DFT results

alpha-CO, under 2 GPa
functional: HSE06+D3
computed energy gap: 7.52 eV

B2 CoFe, (110) biaxial strain, ε∥ = +4.5%, ε⊥ = 0
functional: DFT (LDA)
net magnetization: 2.24 μB per atom
experimental value: unstrained CoFe (CsCl type (B2), Pm-3m): saturation moment per atom = 2.35 μB (atomically ordered)

CsBiCl6 [R-3m], at the lattice parameters of CsSbCl6
functional: PBE0
computed energy gap: 2.52 eV

cinnabar-type HgSe [P3221]
functional: r2SCAN+rVV10
average volume per atom: 26.4 Å^3/atom
experimental value: HgSe (F-43m): volume = 28.07 Å³/atom (diffraction)

CuAu-type LiBi
functional: DFT-r2SCAN
average DOS within approximately ±0.2 eV of the Fermi level: 0.310 states/eV per atom
mean Fermi speed: 13.92 10⁵ m/s

Cs2YScSe4 [P-3m1]
functional: rSCAN
harmonic average of the effective mass of holes over crystal directions: 0.568 mₑ

CsCl-type CaHg
functional: HSE12s+SOC
average DOS within approximately ±0.2 eV of the Fermi level: 0.567 states/eV per atom
mean Fermi speed: 7.058 10⁵ m/s
Hill shear modulus: 24.80 GPa
VRH Young's modulus: 60.88 GPa
stiffness matrix element C11: 61.99 GPa
stiffness matrix element C12: 24.82 GPa

Ti6C3N [C2]
functional: DFT-r2SCAN
ρ_calc: 4.688 g/cm³
average nearest-neighbor distance: 2.088 Å
lattice constant a: 5.238 Å
unit-cell edge length b: 9.182 Å
c-axis length: 5.237 Å
lattice parameter β (conventional cell): 108.5 deg